First-principles data

Li2PtO3 in No. 12 was studied in r²SCAN, where its lattice parameter a equals 5.195 angstrom, its length of lattice vector b equals 8.986 angstrom and its c lattice constant equals 5.071 angstrom. Experimentally, it has a = 5.184 Å (on the paper's own axes).
Within HSE06, the (10-10) surface of Au5Ag in P-62m (12.9 Å film) is found to have a calculated band gap E_g of 0.00 eV.
Sb substituting for Te (next to 3 Cd and 1 Hg) in MgCd2Hg4Te7 in Cm (1 in 21) was studied in HSE06, where its calculated largest spacing between adjacent energy levels near the Fermi level equals 0.636 eV and its calculated occupied-unoccupied gap equals 0.000 eV.
Within GGA-PBEsol, VZnGa2(100) surface in No. 119 (slab thickness = 3.6 Å) (remark: doubtful: the cells may be in different spin or electronic states, so their differences needn't come from the stated change) is found to have an E_vac − E_F of 4.31 eV.